PET-OMat-S (machine-learned potential) gives trigonal Ga2AlP3 in P3m1 a bulk modulus of 77 GPa.

GGA-PBEsol gives cubic ordered Ba0.25Ca0.75 in Fm-3m (on the lattice of BaSr3) a bulk modulus of 8 GPa.

GGA-PBE gives trigonal sulfur (S) in P3121 a bulk modulus of 6 GPa. As measured, S (amorphous, glassy) has a bulk modulus of 7.9 GPa (273 K).

PET-OMAD-S (machine-learned potential) predicts that trigonal ZnSiSb2 in P3m1 has a bulk modulus of 52 GPa.

PET-MAD-S 1.6 (machine-learned potential) gives hcp Ru in P63/mmc a bulk modulus of 263 GPa. In the lab, Ru (P63/mmc) shows a bulk modulus of 323.4 GPa (hcp, powder, 300 K, XRD compression curve to 151 GPa).

SevenNet-l3i5 (machine-learned potential) predicts that HgCd2O3 in Cm has a bulk modulus of 82 GPa.

GGA-PBEsol gives TaRuRhCo in Pmmm a bulk modulus of 289 GPa.

PET-OMat-S (machine-learned potential) gives tetragonal TaVC2 in P4/mmm a bulk modulus of 299 GPa.

optB88-vdW predicts that rock-salt copper(I) bromide has a bulk modulus of 49 GPa. In the lab, CuBr (F-43m) shows a bulk modulus of 38.7 GPa.

DFT-LDA predicts that face-centered cubic platinum has a bulk modulus of 312 GPa. In experiments on it, the bulk modulus is 276 GPa (fcc, 298 K, annealed).

GGA-PBE gives tetragonal HgZnSiSe4 in I-4 a bulk modulus of 31 GPa.

PET-OMat-S (machine-learned potential) predicts that MgCuSn in F-43m has a bulk modulus of 69 GPa.